{"formula": "Ag3SnSe3", "sg": "R-3", "case": "Ge substituting for Sn, 1 in 4", "xc": "optB86b-vdW", "remark": "doubtful: the cells may differ in a second way, such as a distortion that only some of them made, so their differences needn't come from the stated change", "density of states within about 0.4 eV of the Fermi energy [states/eV per atom]": 0.277}
{"formula": "Ti5Cu2Ni", "sg": "I4/mmm", "xc": "mBEEF", "remark": "doubtful: the cell and its end members may not have kept one structure", "mixing enthalpy with respect to Im-3m Ti5Ni3 and Im-3m Ti5Cu3 [meV per atom]": 4.873}
{"formula": "ordered InTe0.5S0.5", "sg": "R3m", "case": "freestanding sheet, 1 layer", "xc": "DFT-LDA", "remark": "doubtful", "ionization potential (IP) [eV]": 5.9}
{"formula": "Ba2IrO6 (110) surface", "sg": "Fm-3m", "case": "8.6 Å film", "xc": "r²SCAN", "mean nearest-neighbour distance [Å]": 2.056, "vertical distance between the film's topmost and bottommost nuclei [Å]": 8.267, "minimum nearest-neighbour distance [Å]": 1.807}
{"formula": "AsS2", "sg": "P21", "case": "Co substituting for S (site 3 of 8), 1 in 16", "xc": "OFR2", "total magnetization of the cell [Bohr magnetons]": 1, "largest atomic spin magnetic moment [Bohr magnetons]": 1.075}
{"formula": "Cr2Al (10-10) surface", "sg": "P-3m1", "case": "14.1 Å film", "xc": "MS-PBEl", "remark": "doubtful: it includes the strain energy of another functional's geometry", "surface energy [J m-2]": 3.4}
{"formula": "InGa2", "sg": "Fd-3m", "case": "Sn substituting for Ga, 1 in 16", "xc": "SevenNet-l3i5 (machine-learned potential)", "ΔE_sub [eV]": 0.0}
{"formula": "MgZn2O3", "sg": "Pm", "case": "neutral V_{Mg} defect (site 2 of 2), 24-atom cell, from the pure elements", "xc": "r2SCAN+D3(BJ)", "ΔE_f [eV]": 8.7}
{"formula": "ScAgZn2", "sg": "Fm-3m", "case": "(110) surface, 9.0 Å film", "xc": "HSE", "remark": "doubtful: it includes the strain energy of another functional's geometry", "surface energy [J m-2]": 1.2}
{"formula": "ordered Mg0.2Zn0.8O", "sg": "Immm", "case": "Cd_{Zn} defect (site 1 of 2), 1 in 20", "lab value": "Mg0.2Zn0.8O (wurtzite, P63mc): band gap 3.58 eV (film, 300 K, UV-Vis transmittance and reflectance)", "xc": "GW (G₀W₀@HSE06)", "calculated max. energy gap near E_F [eV]": 3.553, "calculated gap between the highest occupied and lowest unoccupied levels [eV]": 3.553}
{"formula": "MnCo4Ni8 (100) surface", "sg": "C2/m", "case": "11.7 Å film", "xc": "MEAM (force field)", "surface energy [J m-2]": 2.1}
{"formula": "Ca2ScPd4Ge3", "sg": "P-4m2", "case": "neutral Ge_{Pd} defect (site 1 of 3), 30-atom cell", "xc": "r2SCAN+SOC", "density of states within about 0.4 eV of the Fermi energy [states/eV per atom]": 0.508}